{"compound": "rhombohedral CoPtSi4 (11-20) surface", "space_group": "R-3m, #166", "system": "5.8 Å thick film", "method": "r2SCAN+rVV10", "electron work function [eV]": 5.0}
{"compound": "hexagonal Nb3Te4 (0001) surface", "space_group": "P63/m, #176", "system": "5.4 Å thick film", "method": "r2SCAN+rVV10", "electron work function [eV]": 4.6}
{"compound": "WTe2 (tungsten(IV) telluride)", "system": "point defect Sb_W in a sheet, 1/12 substitution", "method": "RPBE", "electron work function [eV]": 4.3}
{"compound": "face-centered cubic metallic lithium (110) surface", "system": "7.6 Å thick film", "method": "LDA", "electron work function [eV]": 3.1, "observed": "Li (Im-3m): work function 2.9 eV"}
{"compound": "tetragonal CoNiAl2 (110) surface", "space_group": "P4/mmm, #123", "system": "8.0 Å thick film", "method": "PBEsol", "electron work function [eV]": 4.9}
{"compound": "graphite (C)", "space_group": "P63/mmc", "system": "sheet, 2 layers", "method": "LDA", "remark": "doubtful", "electron work function [eV]": 4.6, "observed": "C (graphene, P63/mmc): work function 4.5 eV (monolayer, UPS)"}
{"compound": "tetragonal YC2", "space_group": "I4/mmm", "system": "(100) surface, 7.2 Å film", "method": "PBEsol", "electron work function [eV]": 3.4}
{"compound": "cubic NiCu2 (111) surface", "space_group": "Fm-3m, #225", "system": "9.3 Å thick film", "method": "PBE", "electron work function [eV]": 5.1}
{"compound": "tetragonal WSi2", "space_group": "I4/mmm", "system": "(110) surface, 6.8 Å film", "method": "PBE", "electron work function [eV]": 4.3, "observed": "WSi2 (I4/mmm): work function 4.7 eV (300 K)"}
{"compound": "ε-tantalum(III) nitride (10-10) surface", "space_group": "P-62m, #189", "system": "15.1 Å thick film", "method": "LDA", "electron work function [eV]": 4.3, "observed": "TaN (phase not stated): work function 4.3 eV (film, approximate, gate metal)"}
{"compound": "monoclinic TiMo2 (010) surface", "space_group": "P21/m, #11", "system": "6.6 Å thick film", "method": "PBEsol", "electron work function [eV]": 4.7}
{"compound": "rhombohedral Ag2Cu2Al (11-20) surface", "space_group": "R3m, #160", "system": "5.6 Å thick film", "method": "PBE", "electron work function [eV]": 4.1}
{"compound": "tetragonal VFe2Co (110) surface", "space_group": "P4/mmm, #123", "system": "4.0 Å thick film", "method": "PBEsol", "remark": "doubtful", "electron work function [eV]": 4.8}
{"compound": "Ag", "system": "(0001) film, about 10 Å thick, with Au for the outermost Ag", "method": "PBE", "electron work function [eV]": 5.0}
{"compound": "WC-type tungsten mononitride (11-20) surface", "system": "8.5 Å thick film", "method": "r2SCAN", "electron work function [eV]": 4.5, "observed": "WN (phase not stated): work function 5 eV (capacitor top electrode material)"}
{"compound": "monoclinic TiPdSi2 (010) surface", "space_group": "P21/m, #11", "system": "3.5 Å thick film", "method": "r2SCAN", "electron work function [eV]": 4.7}